Simulation summary

When LiPdGa in P-3m1 is calculated with DFT (PBEsol), the ρ(300 K) is 8.4 μΩ-cm.
We ran r2SCAN meta-GGA on Ba2PbTiO6 in P4mm and found that its bulk elastic modulus is 126 GPa.
When HfSnO4 in Pc is calculated with r2SCAN meta-GGA, the V/N is 11.7 Å³ per atom.
We ran r2SCAN+rVV10 on CaAgBiTe3 in R3m and found that its V/N is 32.3 Å³ per atom.
We ran r2SCAN meta-GGA on Zn2In3Sn in P-4m2 and found that its theoretical density is 6.93 g cm⁻³, its E_hull (compound itself excluded from the hull) is 38 meV per atom, its cohesive energy (E_coh) is 2.20 eV/atom and its DOS at EF is 0.36 per eV per atom.
We ran r2SCAN meta-GGA on Rh6Sn5Bi(0 0 1) surface in P21/m and found that its surface formation energy is 1.13 J/m^2.
When Cs2PbSi in Ibca is calculated with HSE06 hybrid DFT, the V/N is 44.0 Å³ per atom.
When Ti2NbB6 in P6/mmm is calculated with r2SCAN meta-GGA, the theoretical density is 5.34 g cm⁻³, the E_hull (compound itself excluded from the hull) is -6 meV per atom, the cohesive energy (E_coh) is 6.87 eV/atom and the DOS at EF is 0.22 per eV per atom.
We ran r2SCAN meta-GGA on NdZn4 in Cmcm and found that its ρ(300 K) is 30.3 μΩ-cm.
When ZrWO4 in C2/m is calculated with r2SCAN+U, the E_f is -2.86 eV/atom.
We ran evGW0 on BeGeP2 in I-42d and found that its calculated VBM–CBM gap is 1.89 eV.
When Na2VO3 in Cmc21 is calculated with r2SCAN+U (remark: the magnetic order is undecided), the maximum magnetic moment on an individual atom is 0.75 μ_B, the μ0M is 0.14 T and the energy of the lowest non-ferromagnetic order relative to the ferromagnetic state is 0.2 meV per magnetic atom.
We ran r2SCAN meta-GGA on YMg4Cu in Cmmm and found that its E_f is -0.13 eV/atom.
We ran r2SCAN+rVV10 on ThRhPd2 in Cmcm and found that its magnetic moment per atom is 0.00 μB per atom.
Experimentally, TaON (C2/m) has a smallest direct gap of 2.59 eV (powder, optical). When tantalum oxynitride in I41md is calculated with HSE06 hybrid DFT, the calculated direct band gap is 3.07 eV.
We ran HSE06 hybrid DFT on Pt4Ge3Sb2Te3 in R3 and found that its calculated direct band gap is 0.62 eV.
We ran HSE06 hybrid DFT on orthorhombic lanthanum lutetium oxide and found that its magnetic moment per atom is 0.00 μB per atom.
We ran r2SCAN+D4 on Y2TaC2 in P-3m1 and found that its maximum magnetic moment on an individual atom is 0.02 μ_B, its μ0M is 0.03 T and its abs(P(EF)) is 18 %.
When RuPdAl2(1 1 1) surface in P4/mmm is calculated with r2SCAN meta-GGA, the surface formation energy is 1.95 J/m^2.
When ordered Mg0.5Hg0.5CuSn in P-4m2 is calculated with r2SCAN meta-GGA, the magnetic moment per atom is 0.00 μB per atom.
We ran r2SCAN meta-GGA on Ga2Al3SeI8Br in P1 and found that its E_f is -0.73 eV/atom.
We ran Boltzmann equation in PET-MAD, on a structure that the potential relaxed and DFT didn't on ZnGa2GeN4 in Pmn21 (temperature: 300) and found that its MLIP-BTE fraction of phonon thermal conductivity arising from intermode tunneling at 300 K is 0.25 %, its fraction of the scattering of heat-carrying phonons arising from four-phonon (4ph) processes at 300 K in a Boltzmann transport calculation with a machine learning interatomic potential (MLIP) is 3.6 %, its phonon mean-free-path at a normalised accumulated thermal conductivity of 0.5 at 300 K (Peierls–Boltzmann equation, ML interatomic potential) is 502.6 nm, its lattice contribution to the a-axis thermal conductivity at 300 K (MLFF + BTE) is 90.75 W/m-K, its BTE-calculated LTC along the b axis at 300 K using a machine-learning force field (MLFF) is 96.22 W/m-K and its c-axis phonon thermal conductivity κph at T = 300 K (Boltzmann transport equation, MLFF) is 92.16 W/m-K.
Experimentally, CuAlO2 (delafossite, R-3m) has a thermal conductivity of 3.5 W/(m K) (298 K, bulk material). When 2H-CuAlO2 in P63/mmc (temperature: 300, grain: 20) is calculated with r2SCAN meta-GGA, the maximum directional lattice thermal conductivity at 300 K from the Boltzmann transport equation with r2SCAN is 78.87 W/m-K, the isotropic average of the lattice thermal conductivity tensor at 300 K without isotopic disorder (phonon Boltzmann equation, r2SCAN meta-GGA) is 64.14 W/m-K, the four-phonon contribution to the total scattering rate of heat-carrying phonons at 300 K (BTE, r2SCAN) is 7.9 %, the phonon MFP at 50% of cumulative κL at 300 K from the Boltzmann transport equation with r2SCAN is 74.2 nm, the lattice contribution to the thermal conductivity along a at 300 K (Boltzmann transport, r2SCAN functional) is 55.28 W/m-K and the component of the lattice thermal conductivity tensor along b at 300 K (DFT-r2SCAN, BTE) is 55.28 W/m-K.
We ran r2SCAN, from the optical spectrum on Li2Hf3N4 in R-3m and found that its conduction-electron plasma energy is 4.92 eV.
When SrCu2O4 in I41/a is calculated with r2SCANh, the E_f is -1.42 eV/atom.
We ran r2SCAN meta-GGA on Ca3S2F4 in Pmc21 and found that its E_f is -3.28 eV/atom.
We ran r2SCANh on HgGe5Si2SbAs in Imm2 and found that its E_f is 0.07 eV/atom.
When YHf3O3N3 in R-3 is calculated with r2SCAN meta-GGA, the rigidity modulus is 88 GPa and the modulus of elasticity is 231 GPa.
When Li2Ba4SrGa2P4H2S2 in Imm2 is calculated with r2SCAN meta-GGA, the E_f is -1.21 eV/atom.
We ran HSE06 hybrid DFT on ordered Hg0.125Zn0.875Te in F-43m and found that its magnetic moment per atom is 0.00 μB per atom.
In experiments on Be(OH)2 (P212121), the volume is 7.38 Å³/atom (diffraction). We ran r2SCAN meta-GGA on beryllium hydroxide in P212121 and found that its V/N is 7.4 Å³ per atom.
When Ra3Sn(1 1 1) surface in Pnma is calculated with r2SCAN meta-GGA, the surface formation energy is 0.35 J/m^2.